1. Ga2 Sc3 Zn1 (P-3m1), Sn on the Ga site (Sn(Ga)) (site 2 of 3), 1 of 12 replaced: DFT (r2SCAN) cell parameter a 4.736 Å, cell length c 11.61 Å, ⟨d⟩ from the doped site to its 8 NNs 2.967 Å, ΔV_atom/V_atom 1.254 %
2. Ir2 Se4 Zn1 (I4_1/amd), Sb on the Se site (Sb(Se)), 1 of 16 replaced: DFT (r2SCAN) cell parameter a 7.452 Å, cell length c 10.57 Å, ⟨d⟩ from the doped site to its 4 NNs 2.591 Å, ΔV_atom/V_atom 1.163 %
3. Mn3 O6 Re1 (P2_1/c): DFT (r2SCAN) (remark: not the ground state; doubtful: the run may have ended in a false, metastable or unconverged electronic or spin state) cell parameter a 5.130 Å, b lattice parameter 5.286 Å, cell length c 9.042 Å, ρ_calc 7.348 g/cm³, avg. NN distance r_NN 1.957 Å, closest atom–atom distance 1.904 Å; vs experimental value: a = 5.271 Å (single crystal, 120 K, single-crystal X-ray diffraction, on the paper's own axes)
4. Au3 Ba1 Si1 (I4mm), Li on the Au site (Li(Au)) (9-fold site), 1 of 15 replaced: DFT (r2SCAN) cell parameter a 4.655 Å, cell length c 10.56 Å, mean shortest interatomic distance from the doping site 2.771 Å, ΔV_atom/V_atom 1.142 %
5. Ba2 Hf1 O1 S3 (Immm): DFT (r2SCAN) cell parameter a 4.142 Å, b lattice parameter 5.037 Å, cell length c 16.27 Å
6. As2 In1 Rb1 Zn1 (C2/m), Cu on the Zn site (Cu(Zn)), 1 of 6 replaced: DFT (r2SCAN) cell parameter a 13.72 Å, b lattice parameter 4.231 Å, cell length c 10.08 Å, ⟨d⟩ from the doped site to its 4 NNs 2.559 Å, ΔV_atom/V_atom -1.062 %
7. güggenite (MgCu2O3), C on the O site (C(O)) (5-fold site), 8.33% C-doped: DFT (r2SCAN) cell parameter a 4.031 Å, b lattice parameter 9.347 Å, cell length c 3.215 Å, ⟨d⟩ from the doped site to its 5 NNs 2.028 Å, ΔV_atom/V_atom 1.336 %
8. As7 Ga2 In5 (Cm), Ge on the Ga site (Ge(Ga)) (site 1 of 2), 1 of 6 replaced: DFT (r2SCAN) cell parameter a 7.360 Å, b lattice parameter 4.251 Å, cell length c 24.33 Å, ⟨d⟩ from the doped site to its 4 NNs 2.569 Å, ΔV_atom/V_atom 0.729 %
9. ordered W0.375Mo0.625 (Pmm2), vanadium on the Mo site (site 3 of 5), 1 of 20 replaced: DFT (r2SCAN) cell parameter a 3.151 Å, b lattice parameter 4.461 Å, cell length c 8.917 Å, ⟨d⟩ from the doped site to its 8 NNs 2.715 Å, ΔV_atom/V_atom -0.482 %
10. indium nitride (InN), Sb on the N site (Sb(N)), 1 of 18 replaced: DFT (r2SCAN) cell parameter a 3.601 Å, cell length c 5.833 Å, ⟨d⟩ from the doped site to its 4 NNs 2.624 Å, ΔV_atom/V_atom 5.026 %
11. Pt2Si3 (P63/mmc), As substituting for Si (6-fold site), 1 in 24: DFT (r2SCAN) cell parameter a 3.921 Å, cell length c 12.02 Å, ⟨d⟩ from the doped site to its 6 NNs 2.688 Å, ΔV_atom/V_atom 0.702 %
12. Ir3 Ru1 (P6_3/mmc): DFT (r2SCAN) cell parameter a 5.452 Å, cell length c 4.365 Å, ρ_calc 20.03 g/cm³, avg. NN distance r_NN 2.688 Å, closest atom–atom distance 2.688 Å
13. Mn1 Pt7 (I4/mmm): DFT (r2SCAN) cell parameter a 5.553 Å, cell length c 7.871 Å
14. Sn3GeS2Se6 (P3m1): r²SCAN+D3(BJ) cell parameter a 3.728 Å, cell length c 24.49 Å
15. CsCl-type TiRu: DFT (r2SCAN) cell parameter a 3.070 Å, ρ_calc 8.549 g/cm³, avg. NN distance r_NN 2.659 Å, avg. distance from Ti to its 8 NNs 2.659 Å; vs experimental value: a = 3.067 Å (B2)
16. C1 Cr1 Fe2 Sn1 (P4/mmm), Mn on the Cr site (Mn(Cr)), 16.7% Mn-doped: DFT (PBEsol) cell parameter a 3.826 Å, cell length c 3.865 Å, ⟨d⟩ from the doped site to its 2 NNs 1.918 Å, ΔV_atom/V_atom -0.251 %
17. As4 Au2 Sr3 Zn2 (C2/m): DFT (PBEsol) cell parameter a 7.572 Å, b lattice parameter 4.377 Å, cell length c 15.52 Å, ρ_calc 7.020 g/cm³, avg. NN distance r_NN 2.717 Å, avg. distance from Sr to its 12 NNs 3.328 Å
18. HCdOF (Pmn21): hybrid DFT (HSE06) cell parameter a 3.468 Å, b lattice parameter 5.534 Å, cell length c 4.855 Å, ρ_calc 5.290 g/cm³, avg. NN distance r_NN 1.491 Å, closest atom–atom distance 0.972 Å
19. Al1 Mn1 Si1 (I4mm): DFT (r2SCAN) cell parameter a 2.998 Å, cell length c 7.918 Å, ρ_calc 5.133 g/cm³, avg. NN distance r_NN 2.431 Å, avg. distance from Si to its 14 NNs 2.659 Å
20. I6 In1 Ru1 (C2): rev-vdW-DF2 cell parameter a 7.118 Å, b lattice parameter 12.38 Å, cell length c 6.899 Å, ρ_calc 5.686 g/cm³, avg. NN distance r_NN 2.726 Å, cell angle beta (conventional cell) 110.1 deg
21. Ag5 Al2 (P-1), In on the Al site (In(Al)), 1 of 8 replaced: DFT (r2SCAN) cell parameter a 4.962 Å, b lattice parameter 6.869 Å, cell length c 7.446 Å, ⟨d⟩ from the doped site to its 12 NNs 2.926 Å, ΔV_atom/V_atom 1.532 %
22. Ir1 Ta1 (Pmma), Nb on the Ta site (Nb(Ta)) (site 2 of 2), 4.17% Nb-doped: DFT (r2SCAN) (remark: doubtful: the cells may differ in a second way, such as a distortion that only some of them made, so their differences needn't come from the stated change) cell parameter a 13.80 Å, b lattice parameter 2.872 Å, cell length c 4.815 Å, ⟨d⟩ from the doped site to its 12 NNs 2.842 Å, ΔV_atom/V_atom 0.260 %
23. Al2 Ge2 O7 (P2_1/m), Sb on the Ge site (Sb(Ge)) (site 1 of 2), 1 of 8 replaced: hybrid DFT (HSE06) cell parameter a 4.924 Å, b lattice parameter 6.877 Å, cell length c 7.682 Å, ⟨d⟩ from the doped site to its 4 NNs 1.989 Å, ΔV_atom/V_atom 1.496 %
24. Bi1 In1 Pd2 Sn1 (C2/m): DFT (r2SCAN) cell parameter a 13.59 Å, b lattice parameter 4.394 Å, cell length c 9.778 Å, ρ_calc 9.631 g/cm³, avg. NN distance r_NN 2.730 Å, cell angle beta (conventional cell) 129.3 deg
25. NbPd5Zn (P4/mmm), Li substituting for Zn, 1 in 4: DFT (r2SCAN) cell parameter a 3.981 Å, cell length c 6.864 Å, ⟨d⟩ from the doped site to its 8 NNs 2.509 Å, ΔV_atom/V_atom -0.656 %
26. Cu1 Sn8 Y4 (Pmm2), Hf on the Y site (Hf(Y)) (site 3 of 4), 1 of 8 replaced: DFT (r2SCAN) cell parameter a 4.308 Å, b lattice parameter 4.347 Å, cell length c 17.24 Å, ⟨d⟩ from the doped site to its 10 NNs 3.190 Å, ΔV_atom/V_atom -1.836 %
27. Al3 Ca3 Ni1 Si2 (P-62m): DFT (r2SCAN) cell parameter a 6.860 Å, cell length c 4.309 Å, ρ_calc 2.989 g/cm³, avg. NN distance r_NN 2.744 Å, closest atom–atom distance 2.678 Å
28. Ag3 Ga1 Pd12 (P4/mmm), Cu on the Ag site (Cu(Ag)) (site 1 of 2), 1 of 6 replaced: DFT (r2SCAN) cell parameter a 3.956 Å, cell length c 15.48 Å, ⟨d⟩ from the doped site to its 12 NNs 2.749 Å, ΔV_atom/V_atom -1.030 %
29. Ba2 Mn1 O3 (C2/c), Sr on the Ba site (Sr(Ba)) (site 2 of 2), 1 of 8 replaced: DFT (r2SCAN) (remark: not the ground state) cell parameter a 5.864 Å, b lattice parameter 11.46 Å, cell length c 12.61 Å, ⟨d⟩ from the doped site to its 6 NNs 2.658 Å, ΔV_atom/V_atom -1.486 %
30. Hg3BiI3 (Pm): DFT (r2SCAN) cell parameter a 7.510 Å, b lattice parameter 5.138 Å, cell length c 7.574 Å, ρ_calc 6.927 g/cm³, avg. NN distance r_NN 2.852 Å, cell angle beta (conventional cell) 102.2 deg
31. Al3 Ir1 (P6_3/mmc), Ga on the Al site (Ga(Al)) (11-fold site), 16.7% Ga-doped: DFT (r2SCAN) cell parameter a 4.271 Å, cell length c 7.766 Å, ⟨d⟩ from the doped site to its 11 NNs 2.758 Å, ΔV_atom/V_atom 0.272 %
32. S1 Sn3 Zr5 (P6_3/mcm): DFT (r2SCAN) cell parameter a 8.556 Å, cell length c 5.992 Å